Calculated properties

compound; space group; case; experimental value; theory; remark; result
MgZn₂O₃; P3m1; N_{O} defect (next to 3 Mg and 1 Zn), dopant: N, 16.7%; MgZn2O3 (alloy, P63mc): band gap = 3.99 eV (film, optical transmission); HSE03; -; "calculated max. energy gap near E_F 0.246 eV; calculated E_LUMO − E_HOMO 0.000 eV; total spin moment per cell 0.998 Bohr magnetons; largest local spin magnetic moment μ_spin 0.700 Bohr magnetons"
CsAgO; I4/mmm; -; -; B3LYP; -; "calculated max. energy gap near E_F 3.228 eV; calculated E_LUMO − E_HOMO 3.228 eV"
CdSnMoO₆; P312; Hᵢ× defect, 27-atom host supercell; -; DFT-PBE; -; "calculated max. energy gap near E_F 1.851 eV; calculated E_LUMO − E_HOMO 0.108 eV"
HfGe₃O₈; Cmmm; N_{O} defect (site 1 of 3), dopant: N, 6.25%; -; HSE06@PBE; -; "calculated max. energy gap near E_F 3.467 eV; calculated E_LUMO − E_HOMO 3.467 eV; total spin moment per cell 1 Bohr magnetons; largest local spin magnetic moment μ_spin 0.323 Bohr magnetons"
GaAlO3; P-1; Pb substituting for Al, 1 in 6; GaAlO3 (alloy, R-3c): band gap = 6.45 eV (film, XPS energy-loss onset); DFT-PBE; -; "calculated max. energy gap near E_F 1.639 eV; calculated E_LUMO − E_HOMO 0.000 eV"
Ga₂O₃ (gallium(III) oxide); P1̄; -; Ga2O3 (C2/m): band gap = 4.8 eV (approximate); rVV10; -; "calculated max. energy gap near E_F 1.864 eV; calculated E_LUMO − E_HOMO 1.864 eV"
HfTiS₄; Pc; -; -; DFT-HSE06; -; "calculated max. energy gap near E_F 1.363 eV; calculated E_LUMO − E_HOMO 1.363 eV"
Cd2HgS2Se; P3m1; neutral Se vacancy, under +1.6% of biaxial strain in the (0001) plane (on the ordered crystal's own axes), 24-atom cell; -; DFT-HSE06; -; "calculated max. energy gap near E_F 1.838 eV; calculated E_LUMO − E_HOMO 1.838 eV"
stishovite (silicon dioxide); -; Cᵢ× defect, 24-atom host supercell; undoped SiO2 (P42/mnm): optical gap = 8.75 eV (single crystal, 290 K, optical absorption threshold); HSE06@PBE; -; "calculated max. energy gap near E_F 3.993 eV; calculated E_LUMO − E_HOMO 3.993 eV"
TiRuTe; F4̄3m; Sb_{Te} defect, on 1 of 8 sublattice sites; -; DFT-PBE; doubtful: the moment doesn't fit the electron count, so bands are partly filled on this k-mesh; "calculated max. energy gap near E_F 0.661 eV; calculated E_LUMO − E_HOMO 0.000 eV"
K₂CaC₂O₆; C2/m; V_{O}× defect, 33-atom host supercell; -; HSE06@PBE; -; "calculated max. energy gap near E_F 4.741 eV; calculated E_LUMO − E_HOMO 4.741 eV"
InAlP2; P1; -; Al0.5In0.5P (alloy, F-43m): smallest direct gap = 2.69 eV (film, 5 K); DFT-PBE; -; "calculated max. energy gap near E_F 1.483 eV; calculated E_LUMO − E_HOMO 1.483 eV"